DFT results

Formula & Symmetry & Method & Volume [Å³/atom] & experiment \\
\hline
trigonal Ca2SnCl6 & P-31m, no. 162 & r²SCAN+rVV10 & 28.1 & - \\
tetragonal Mn2GaSi & I4mm, no. 107 & r2SCAN & 13.4 & - \\
tetragonal CaSeO4 (calcium selenate) & I4_1/a, no. 88 & r²SCAN+rVV10 & 12.2 & - \\
hexagonal ScCuSn & P6_3mc, no. 186 & r2SCAN & 19.1 & - \\
monoclinic As2O3 (arsenious oxide) & P2_1, no. 4 & r²SCAN+rVV10 & 15.9 & As2O3 (P21/c): volume 16.34 Å³/atom (298 K, diffraction) \\
hexagonal CaAl2O4 (calcium monoaluminate) & P6_322, no. 182 & r2SCAN & 13.3 & CaAl2O4 (P21/c): volume 12.73 Å³/atom (diffraction) \\
MnNi2 & Cmmm & r2SCAN & 11.5 & - \\
tetragonal CuAlGeTe4 & I-4, no. 82 & r²SCANh & 29.6 & - \\
orthorhombic LaMn4Si2 & Cmmm, no. 65 & r2SCAN & 17.8 & - \\
monoclinic RbCu2S3 & C2/m, no. 12 & r²SCANh & 21.8 & - \\
NiNb3S6 & P6322 & r²SCAN+rVV10 & 17.2 & volume 17.12 Å³/atom (diffraction) \\
monoclinic MnP4O11 & P2_1/c, no. 14 & r²SCAN+U & 13.9 & volume 13.73 Å³/atom (diffraction) \\